DFT results

r2SCAN+U predicts that SrMnCl₄ (P2₁/c, No. 14) has a net magnetic moment μ of 0.00 Bohr magnetons per atom.
PBE gives rhombohedral NiF₃ (R3̄c, No. 167) a formation energy of -1.59 eV atom⁻¹.
r²SCAN gives ZrCoSi (P4/nmm, No. 129) a formation energy of -0.80 eV atom⁻¹.
r²SCAN gives BaHfN₂ (P4/nmm, No. 129) a mass per unit volume of 7.97 g cm⁻³, a ΔE vs. competing phases of -115 meV per atom and a cohesive energy of the solid of 6.07 eV atom⁻¹.
r2SCAN+rVV10 with independent particles and HSE06's gap gives AgBiSeCl2 (Cmcm) (gap: HSE06, wavelength: 589, thickness: 500) an independent-particle electronic dielectric constant of 6.77.
PBE predicts that CsSnCl₃ (P3̄m1, No. 164) has a calculated minimum direct band gap of 3.82 eV. Experimentally, CsSnCl3 (Pm-3m) has an optical gap of 2.83 eV (at room temperature, by diffuse reflectance, on a powder).
r2SCAN+D4 predicts that N₃S₃F₃ (R3̄, No. 148) has a net magnetic moment μ of 0.00 Bohr magnetons per atom.
r²SCAN gives VRu2Rh (Cmcm) (no spin) an elastic shear modulus of 131 GPa and an elastic modulus of 340 GPa.
r²SCAN gives BaCuAuO₄ (C2/m, No. 12) a mass per unit volume of 6.61 g cm⁻³, a ΔE vs. competing phases of 61 meV per atom and a cohesive energy of the solid of 4.23 eV atom⁻¹.
r2SCAN+U predicts that LiMn3O6 (Cm) has a formation energy of -1.99 eV atom⁻¹.
r2SCAN+rVV10 gives Na2Mg(SeO4)2·2H2O (P-1) a net magnetic moment μ of 0.00 Bohr magnetons per atom.
r²SCAN predicts that V2CAs (P63/mmc) has a formation energy of -0.62 eV atom⁻¹.
r²SCAN gives CaCu₃Pt₄O₁₂ (Im3̄, No. 204) a maximum atomic magnetic moment μ_max of 0.61 μ_B.
r²SCAN predicts that Ti₂Nb₃S₂ (I4/mmm, No. 139) has a mass per unit volume of 6.03 g cm⁻³, a ΔE vs. competing phases of 66 meV per atom, a cohesive energy of the solid of 5.82 eV atom⁻¹ and a DOS at EF of 0.62 per eV per atom.
PBEsol predicts that Tl₂CdSnTe₄ (I4̄2m, No. 121) has a volume per atom of 31.3 Å3/atom. In experiments on it, the volume is 32.02 Å³/atom (175 K, diffraction).
PBE predicts that LuAu₄ (I4/m, No. 87) has a mass per unit volume of 16.80 g cm⁻³, a ΔE vs. competing phases of -27 meV per atom, a cohesive energy of the solid of 3.85 eV atom⁻¹ and a DOS at EF of 0.29 per eV per atom.